Calculated properties

GGA-PBEsol predicts that ZnAl [Fd-3m] has a density of 4.829 g/cm³, a mean distance to the nearest neighbour of 2.743 Å, a lattice constant a of 6.334 Å and a mean distance from the Zn site to its 8 nearest neighbours of 2.743 Å.

HSE06 gives SiC [P-6m2] (-0.5% biaxial strain in the (0001) plane) a computed band gap of 2.43 eV. When unstrained SiC (4H, P63mc) is measured, the band gap is 3.3 eV (approximate).

r²SCAN predicts that β-AlLi (-1.5% strain applied along the [111] axis) has a volume of 15.7 Å³ per atom.

r²SCAN+SOC gives TiMoN2 [P63/mmc] a volume of 9.8 Å³ per atom.

GGA-PBEsol predicts that AlBAs2 [P-4m2, No. 115] has a highest zone-centre vibration of the computed cell of 605.5 cm⁻¹.

GGA-PBEsol predicts that NaCl-type BaS (-2.4% biaxial strain parallel to (110)) has a computed smallest direct gap of 1.954 eV. As measured, unstrained BaS (NaCl type, Fm-3m) has a smallest direct gap of 3.94 eV (single crystal, 2 K, direct gap at X point).

HSE06@PBE predicts that ordered In0.5Ga0.5P [P3m1, No. 156] (+2.4% strain applied along the [0001] axis) has a computed band gap of 1.31 eV. As measured, unstrained In0.5Ga0.5P (phase not stated) has a band gap of 1.8 eV.

GGA-PBE gives Y2ScAlN4 [R-3m] (remark: doubtful: the gap is so narrow that the bands may be inverted) a hole mass (harmonic mean over directions) of 0.412 m_e.

GGA-PBEsol gives MgCdTe2 [R3m] a lattice constant a of 4.578 Å, a lattice constant c of 22.34 Å, a density of 4.814 g/cm³ and a mean distance to the nearest neighbour of 2.794 Å.

GGA-PBEsol gives zinc-blende ZnS a lattice constant a of 5.358 Å, a density of 4.208 g/cm³, a mean distance to the nearest neighbour of 2.320 Å and a mean distance from Zn to its 4 nearest neighbours of 2.320 Å. As measured, it has a = 5.41 Å (cubic, 300 K) and a density of 4.1 g/cm³ (zinc blende, average for mineral).

GGA-PBEsol predicts that tetragonal SrC2 (+2% strain along the [110] axis, no transverse cell relaxation) has a computed smallest direct gap of 2.266 eV.

SevenNet-0 (machine-learned potential) predicts that cubic ReO3 [Pm-3m, No. 221] (under an applied pressure of 15 GPa) has a volume of 12.9 Å³ per atom. In the lab, ReO3 (Pm-3m) at ambient pressure shows a volume of 13.02 Å³/atom (diffraction).